{"formula": "ordered PbSe0.25Te0.75", "sg": "#47", "case": "neutral O at an interstitial site (O(i)), periodic cell with 32 atoms", "xc": "DFT (PBEsol)", "calculated width of the largest electronic gap close to EF [eV]": 0.292, "calculated HOMO-LUMO gap [eV]": 0.292}
{"formula": "lutetium pyrosilicate (Lu2Si2O7)", "sg": "#92", "xc": "DD-RSH-CAM", "calculated width of the largest electronic gap close to EF [eV]": 8.994, "calculated HOMO-LUMO gap [eV]": 8.994, "experiment": "Lu2Si2O7 (C2/m): optical gap 7.15 eV (10 K, exciton peak in synchrotron VUV luminescence excitation)"}
{"formula": "Fr2HCl", "sg": "#166", "case": "Ba substitutional on Fr (BaFr), 1-in-14 replacement", "xc": "DFT (LDA)", "calculated width of the largest electronic gap close to EF [eV]": 2.236, "calculated HOMO-LUMO gap [eV]": 0.000}
{"formula": "InCdGaF6", "sg": "#149", "case": "neutral H at an interstitial site (H(i)), periodic cell with 27 atoms", "xc": "DFT (r2SCAN)", "calculated width of the largest electronic gap close to EF [eV]": 2.792, "calculated HOMO-LUMO gap [eV]": 0.000}
{"formula": "BiNbO4", "sg": "P-1", "case": "Gd substituting for Bi (6-fold site), 1 in 4", "xc": "TM", "calculated width of the largest electronic gap close to EF [eV]": 2.572, "calculated HOMO-LUMO gap [eV]": 2.572, "experiment": "BiNbO4 (P-1): optical gap 3.36 eV (at an unstated temperature, by diffuse reflectance, on a polycrystal)"}
{"formula": "YWN3", "sg": "#6", "xc": "r²SCAN+D3(BJ)-ATM+SOC", "calculated width of the largest electronic gap close to EF [eV]": 1.274, "calculated HOMO-LUMO gap [eV]": 1.274}
{"formula": "In3Ga2P2Sb3", "sg": "C2", "case": "Cd substituting for In (site 1 of 2), 1 in 9", "xc": "hybrid DFT (HSE06)", "calculated width of the largest electronic gap close to EF [eV]": 0.768, "calculated HOMO-LUMO gap [eV]": 0.000}
{"formula": "Hf2TiSe6", "case": "vanadium substitutional on Ti in a sheet, 1-in-4 replacement", "xc": "HSE12s", "remark": "doubtful: the moment doesn't fit the electron count, so bands are partly filled on this k-mesh", "calculated width of the largest electronic gap close to EF [eV]": 0.915, "calculated HOMO-LUMO gap [eV]": 0.000, "total spin moment per cell [Bohr magnetons]": 1.715, "maximum atom-resolved spin moment [Bohr magnetons]": 1.947}